DFT results

PET-OMAD-S (machine-learned potential) gives wurtzite lithium fluoride (-1% (0001) biaxial strain) a volume per atom of 9.9 Å³/atom. In the lab, unstrained LiF (Fm-3m) shows a volume of 8.17 Å³/atom (diffraction).